Simulation summary

| Formula | Symmetry | System | Functional | Remark | Result | experimental value |
|---|---|---|---|---|---|---|
| AlB3N3P | R3m | - | DFT (PBEsol) | - | bulk modulus K 223 GPa | - |
| Lu8Si5C | I-4 | - | DFT (r2SCAN) | - | lowest zone-center optical phonon frequency (negative if imaginary) 26.20 cm⁻¹ | - |
| ScLaPt2Al2 | P-3m1 | at 8 GPa | HISS | without LO-TO splitting | highest Γ-point phonon frequency 359 cm⁻¹ | - |
| HfTa2Al4 | I4/mmm | - | DFT (r2SCAN) | - | formation energy from the elements -0.4 eV/atom | - |
| Ag2LaInSi | I4mm | - | PET-OMat-S (machine-learned potential) | - | volume per atom 22 Å^3/atom | - |
| TeBr3 | Cm | - | PET-OMat-S+D3(BJ) (machine-learned potential) | without LO-TO splitting | highest Γ-point phonon frequency 221 cm⁻¹ | - |
| Ge2Sb2Se5 | R3m | - | rVV10 | doubtful: the gap is so narrow that the bands may be crossed or inverted | calculated bandgap 0.1 eV | - |
| Ba2CaS3 | P-3m1 | - | SevenNet-l3i5 (machine-learned potential) | - | formation energy from the elements -2.1 eV/atom | - |
| SnSi2Ge3 | P3m1 | -1.5% biaxial strain in the (0001) plane | DFT (PBEsol) | - | volume per atom 23 Å^3/atom | - |
| Sn4CO | P2/m | - | hybrid DFT (HSE06) | - | volume per atom 20 Å^3/atom | - |
| Mg3BeSeTe3 | Pmm2 | - | PET-OMAD-S (machine-learned potential) | - | bulk modulus K 42 GPa | - |
| Pt2NiPdSi2 | P-4m2 | - | DFT (PBEsol) | - | density of states within about 0.4 eV of the Fermi energy 0.192 states/eV per atom; frequency of the highest optical mode at Γ in the computed cell 462.6 cm⁻¹; mixing energy relative to PtNiSi and PtPdSi in the P4/nmm structure 16.82 meV per atom | - |
| Pd4Al3Ga | Im-3m | - | DFT (r2SCAN) | - | volume per atom 14 Å^3/atom | - |
| SrLi2O2 | I41/amd | - | hybrid DFT (HSE06) | - | mass density 3.274 g/cm³; average distance from each atom to its closest neighbor 1.937 Å; unit-cell edge length a 5.219 Å; unit-cell parameter c 9.944 Å; Li-site bond length averaged over the 2 nearest neighbours 1.798 Å | - |
| Y3ScO6 | R-3 | +1% uniaxial strain along [11-20] | DFT (PBEsol) | without LO-TO splitting | highest Γ-point phonon frequency 623 cm⁻¹ | - |
| MgTiCuPt | F-43m | - | OFR2 | - | volume per atom 15 Å^3/atom | - |
| La2ZnPtO6 | R-3 | - | hybrid DFT (HSE06) | - | unit-cell edge length a 5.697 Å; unit-cell parameter c 13.31 Å; mass density 8.449 g/cm³; average distance from each atom to its closest neighbor 2.085 Å | - |
| LaScIn2O6 | R-3 | on the lattice of LaAlIn2O6 | DFT (PBEsol) | - | static k value 14 | - |
| fcc Rh | - | - | DFT (PBEsol) | - | bulk modulus K 297 GPa | bulk modulus 264 GPa (fcc, ultrasound) |
| TlAlPAs | P3m1 | - | hybrid DFT (HSE06) | - | calculated minimum direct energy gap 0.472 eV | - |
| Na3BiS4 | I-43m | - | hybrid DFT (HSE06) | - | formation energy from the elements -0.7 eV/atom | - |
| K2Li4BiAs | Pmm2 | - | DFT (r2SCAN) | - | volume per atom 26 Å^3/atom | - |
| ordered RbIBr0.5Cl1.5 | R3m | - | PET-MAD-S 1.6 (machine-learned potential) | - | volume per atom 35 Å^3/atom | - |
| Sn4PbS2Se3 | Imm2 | at 1 GPa | DFT (PBEsol) | without LO-TO splitting | highest Γ-point phonon frequency 196 cm⁻¹ | - |
| AgAlS2 | P3m1 | -2.4% biaxial strain in the (11-20) plane, other dimensions held | HSE12 | - | calculated bandgap 3.1 eV | unstrained AgAlS2 (I-42d): band gap 3.13 eV (single crystal, room-temperature gap) |
| Ag2ZnGeSe2Te2 | C2 | - | DFT (LDA) | - | formation energy from the elements -0.2 eV/atom | - |
| V4Ta | R-3m | - | r²SCAN+SOC | - | volume per atom 14 Å^3/atom | - |
| SrS2 | Immm | - | N12 | - | volume per atom 26 Å^3/atom | - |
| CsAgCdTe2 | I-4m2 | - | PET-OMat-S+D3(BJ) (machine-learned potential) | - | formation energy from the elements -0.6 eV/atom | - |
| Na2Cd2SSe2 | C2/m | - | DFT (PBEsol) | - | bulk modulus K 26 GPa | - |
| TaCu3 | Pm-3m | - | rev-vdW-DF2 | - | formation energy from the elements 0.4 eV/atom | - |
| Nb2Au3 | Immm | - | hybrid DFT (HSE06) | - | bulk modulus K 185 GPa | - |